Simulation summary

According to PBEsol+U, Ba2AgO2I (R-3m) has a cell volume per atom of 27.6 Å3/atom. At the HSE level, YNiMnZn (R3m) shows a cell volume per atom of 18.5 Å3/atom. At the BEEF-vdW level, La2CCl (R-3m) shows a cell volume per atom of 24.0 Å3/atom. Experiment gives it a volume of 23.54 Å³/atom (diffraction). According to HSE, Si5Ge3Sn2 (R3m) (at 4 GPa) has a cell volume per atom of 22.5 Å3/atom. According to HSE, Y3Co2Ga intermetallic (P4/mmm) (-1.5% biaxial strain in the (001) plane) has a cell volume per atom of 21.1 Å3/atom. According to rigid-ion Morse (force field), cubic magnesium metasilicate perovskite has a cell volume per atom of 9.1 Å3/atom. Experiment gives MgSiO3 (Pbca) a volume of 10.41 Å³/atom (diffraction). At the rVV10 level, PdPt2Te3Se3 (R3) shows a cell volume per atom of 23.8 Å3/atom. At the r2SCAN+D3(BJ)-ATM level, TiPd2Sn intermetallic (P4/mmm) shows a cell volume per atom of 16.8 Å3/atom. At the PET-OMat-S (machine-learned potential) level, LiBaAs (lithium barium arsenide) (P6_3/mmc) shows a cell volume per atom of 27.7 Å3/atom. At the GGA-PBEsol level, Mg2In intermetallic (Pmmn) shows a cell volume per atom of 22.5 Å3/atom. According to GGA-PBEsol, BaNiO3 (P63mc) (-3% uniaxial strain along [11-20]) has a cell volume per atom of 12.7 Å3/atom. Measurements on unstrained BaNiO3 (P63mc) find a volume of 13.20 Å³/atom (diffraction). According to r2SCAN+rVV10, ordered Ti0.5Zr0.5S0.5Se1.5 (P3m1) has a cell volume per atom of 23.2 Å3/atom.